Simulation summary

DFT-r2SCAN gives LaSc3(BO3)4 (space group C2/c) a position of the strongest Raman peak of 1247 cm^-1, a percent area of the most intense Raman band of 8, a Raman scattering efficiency of the most intense mode of 18 ×10⁻⁹ per cm per sr, a total Raman scattering efficiency of 230 ×10⁻⁹ per cm per sr and a mean ε∞ of 3.50.

r²SCAN+rVV10 and r²SCAN gives GaAlSe3 (space group Cmc21) a position of the strongest Raman peak of 192 cm^-1, a percent area of the most intense Raman band of 32, a Raman scattering efficiency of the most intense mode of 1800 ×10⁻⁹ per cm per sr, a total Raman scattering efficiency of 5700 ×10⁻⁹ per cm per sr and a mean ε∞ of 6.80.

r²SCAN+rVV10 and r²SCAN predicts that Cs2TeO3 (space group P321) has a position of the strongest Raman peak of 767 cm^-1, a percent area of the most intense Raman band of 42, a Raman scattering efficiency of the most intense mode of 140 ×10⁻⁹ per cm per sr, a total Raman scattering efficiency of 330 ×10⁻⁹ per cm per sr and a mean ε∞ of 2.88.

DFT-r2SCAN gives Ag3GeF7 (space group Cm) a position of the strongest Raman peak of 90 cm^-1, a percent area of the most intense Raman band of 19, a Raman scattering efficiency of the most intense mode of 63 ×10⁻⁹ per cm per sr, a total Raman scattering efficiency of 330 ×10⁻⁹ per cm per sr and a mean ε∞ of 2.90.

DFT-r2SCAN gives ZnCr2O7 (space group P21) a position of the strongest Raman peak of 988 cm^-1, a percent area of the most intense Raman band of 13, a Raman scattering efficiency of the most intense mode of 220 ×10⁻⁹ per cm per sr, a total Raman scattering efficiency of 1700 ×10⁻⁹ per cm per sr and a mean ε∞ of 3.33.

DFT-r2SCAN predicts that BaAl2SiS6 (space group P1) has a position of the strongest Raman peak of 324 cm^-1, a percent area of the most intense Raman band of 36, a Raman scattering efficiency of the most intense mode of 410 ×10⁻⁹ per cm per sr, a total Raman scattering efficiency of 1100 ×10⁻⁹ per cm per sr and a mean ε∞ of 4.65.

DFT-r2SCAN gives CdBeO2 (space group I-42d) a position of the strongest Raman peak of 503 cm^-1, a percent area of the most intense Raman band of 72, a Raman scattering efficiency of the most intense mode of 410 ×10⁻⁹ per cm per sr, a total Raman scattering efficiency of 570 ×10⁻⁹ per cm per sr and a mean ε∞ of 4.25.

DFT-r2SCAN gives Sr2CuGaO3S (space group P4/nmm) a position of the strongest Raman peak of 287 cm^-1, a percent area of the most intense Raman band of 34, a Raman scattering efficiency of the most intense mode of 350 ×10⁻⁹ per cm per sr, a total Raman scattering efficiency of 1000 ×10⁻⁹ per cm per sr and a mean ε∞ of 4.88.

DFT-r2SCAN gives RbCa(CO3)F (space group P-62m) a position of the strongest Raman peak of 65 cm^-1, a percent area of the most intense Raman band of 31, a Raman scattering efficiency of the most intense mode of 36 ×10⁻⁹ per cm per sr, a total Raman scattering efficiency of 120 ×10⁻⁹ per cm per sr and a mean ε∞ of 2.34.

DFT-r2SCAN gives D03 Mn3Si a position of the strongest Raman peak of 299 cm^-1.

r²SCAN+rVV10 and r²SCAN gives Na(H3PO4)(HSO4) (space group P21) a position of the strongest Raman peak of 905 cm^-1, a percent area of the most intense Raman band of 15, a Raman scattering efficiency of the most intense mode of 35 ×10⁻⁹ per cm per sr, a total Raman scattering efficiency of 240 ×10⁻⁹ per cm per sr and a mean ε∞ of 2.28.

DFT-r2SCAN gives Heusler Co2ZrSn (space group Fm-3m) a position of the strongest Raman peak of 192 cm^-1.

DFT-r2SCAN predicts that Ag5PS4Cl2 (space group Amm2) has a position of the strongest Raman peak of 393 cm^-1, a percent area of the most intense Raman band of 38, a Raman scattering efficiency of the most intense mode of 1700 ×10⁻⁹ per cm per sr, a total Raman scattering efficiency of 4600 ×10⁻⁹ per cm per sr and a mean ε∞ of 5.70.

r²SCAN+rVV10 and r²SCAN predicts that Zn2TeSe (space group P-4m2) has a position of the strongest Raman peak of 191 cm^-1, a percent area of the most intense Raman band of 80, a Raman scattering efficiency of the most intense mode of 230 ×10⁻⁹ per cm per sr, a total Raman scattering efficiency of 280 ×10⁻⁹ per cm per sr and a mean ε∞ of 7.18.

DFT-r2SCAN gives Cs3Ga2F9 (space group P63/mmc) a position of the strongest Raman peak of 573 cm^-1, a percent area of the most intense Raman band of 36, a Raman scattering efficiency of the most intense mode of 19 ×10⁻⁹ per cm per sr, a total Raman scattering efficiency of 52 ×10⁻⁹ per cm per sr and a mean ε∞ of 2.20.

DFT-r2SCAN predicts that InAl2N3 (space group Cc) has a position of the strongest Raman peak of 574 cm^-1, a percent area of the most intense Raman band of 23, a Raman scattering efficiency of the most intense mode of 120 ×10⁻⁹ per cm per sr, a total Raman scattering efficiency of 520 ×10⁻⁹ per cm per sr and a mean ε∞ of 5.11.

DFT-r2SCAN gives RbBi(SCN)4 (space group P21212) a position of the strongest Raman peak of 89 cm^-1, a percent area of the most intense Raman band of 23, a Raman scattering efficiency of the most intense mode of 1300 ×10⁻⁹ per cm per sr, a total Raman scattering efficiency of 5400 ×10⁻⁹ per cm per sr and a mean ε∞ of 3.97.

DFT-r2SCAN gives CsSnF3 (space group Pnma) a position of the strongest Raman peak of 52 cm^-1, a percent area of the most intense Raman band of 16, a Raman scattering efficiency of the most intense mode of 35 ×10⁻⁹ per cm per sr, a total Raman scattering efficiency of 220 ×10⁻⁹ per cm per sr and a mean ε∞ of 2.69.

DFT-r2SCAN predicts that CsMgPO4 (space group P21/c) has a position of the strongest Raman peak of 1006 cm^-1, a percent area of the most intense Raman band of 28, a Raman scattering efficiency of the most intense mode of 18 ×10⁻⁹ per cm per sr, a total Raman scattering efficiency of 63 ×10⁻⁹ per cm per sr and a mean ε∞ of 2.40.

DFT-r2SCAN gives AgBiMo2O8 (space group I-4m2) a position of the strongest Raman peak of 884 cm^-1, a percent area of the most intense Raman band of 28, a Raman scattering efficiency of the most intense mode of 760 ×10⁻⁹ per cm per sr, a total Raman scattering efficiency of 2700 ×10⁻⁹ per cm per sr and a mean ε∞ of 4.52.

DFT-r2SCAN gives D03 TaW3 a position of the strongest Raman peak of 177 cm^-1.

DFT-r2SCAN predicts that NH4BePO4 (space group Pna21) has a position of the strongest Raman peak of 3127 cm^-1, a percent area of the most intense Raman band of 11, a Raman scattering efficiency of the most intense mode of 28 ×10⁻⁹ per cm per sr, a total Raman scattering efficiency of 260 ×10⁻⁹ per cm per sr and a mean ε∞ of 2.47.

DFT-r2SCAN gives perovskite SrHfS3 (space group Pnma) a position of the strongest Raman peak of 167 cm^-1, a percent area of the most intense Raman band of 21, a Raman scattering efficiency of the most intense mode of 390 ×10⁻⁹ per cm per sr, a total Raman scattering efficiency of 1900 ×10⁻⁹ per cm per sr and a mean ε∞ of 7.33.

DFT-r2SCAN predicts that TlZnAsO4 (space group P21) has a position of the strongest Raman peak of 835 cm^-1, a percent area of the most intense Raman band of 14, a Raman scattering efficiency of the most intense mode of 99 ×10⁻⁹ per cm per sr, a total Raman scattering efficiency of 710 ×10⁻⁹ per cm per sr and a mean ε∞ of 3.54.

DFT-r2SCAN predicts that NiAs-type IrSn (space group P63/mmc) has a position of the strongest Raman peak of 160 cm^-1.

DFT-r2SCAN predicts that BaGe4O9 (space group P321) has a position of the strongest Raman peak of 539 cm^-1, a percent area of the most intense Raman band of 21, a Raman scattering efficiency of the most intense mode of 72 ×10⁻⁹ per cm per sr, a total Raman scattering efficiency of 340 ×10⁻⁹ per cm per sr and a mean ε∞ of 3.24.

DFT-r2SCAN gives Ba2HfTiO6 (space group P4mm) a position of the strongest Raman peak of 572 cm^-1, a percent area of the most intense Raman band of 33, a Raman scattering efficiency of the most intense mode of 270 ×10⁻⁹ per cm per sr, a total Raman scattering efficiency of 820 ×10⁻⁹ per cm per sr and a mean ε∞ of 4.77.

DFT-r2SCAN predicts that Bi2MgHfO6 (space group R3) has a position of the strongest Raman peak of 72 cm^-1, a percent area of the most intense Raman band of 25, a Raman scattering efficiency of the most intense mode of 680 ×10⁻⁹ per cm per sr, a total Raman scattering efficiency of 2700 ×10⁻⁹ per cm per sr and a mean ε∞ of 5.16.

r²SCAN+rVV10 and r²SCAN gives 4H-SnSe2 (space group P63mc) a position of the strongest Raman peak of 188 cm^-1, a percent area of the most intense Raman band of 98, a Raman scattering efficiency of the most intense mode of 25000 ×10⁻⁹ per cm per sr, a total Raman scattering efficiency of 25000 ×10⁻⁹ per cm per sr and a mean ε∞ of 9.15. As measured, SnSe2 (P-3m1) has an electronic permittivity of 10.7 (in the basal plane).

DFT-r2SCAN predicts that LiDyW2O8 (space group P2/c) has a position of the strongest Raman peak of 921 cm^-1, a percent area of the most intense Raman band of 30, a Raman scattering efficiency of the most intense mode of 390 ×10⁻⁹ per cm per sr, a total Raman scattering efficiency of 1300 ×10⁻⁹ per cm per sr and a mean ε∞ of 4.06.

DFT-r2SCAN predicts that Bi2(SO4)3 (space group C2/c) has a position of the strongest Raman peak of 52 cm^-1, a percent area of the most intense Raman band of 14, a Raman scattering efficiency of the most intense mode of 99 ×10⁻⁹ per cm per sr, a total Raman scattering efficiency of 730 ×10⁻⁹ per cm per sr and a mean ε∞ of 3.20.

DFT-r2SCAN predicts that clinoenstatite (MgSiO3) (space group P21/c) has a position of the strongest Raman peak of 1011 cm^-1, a percent area of the most intense Raman band of 14, a Raman scattering efficiency of the most intense mode of 10 ×10⁻⁹ per cm per sr, a total Raman scattering efficiency of 71 ×10⁻⁹ per cm per sr and a mean ε∞ of 2.74. As measured, MgSiO3 (Pbca) has an electronic permittivity of 2.66 (along c, 60 K, polarised infrared reflectance).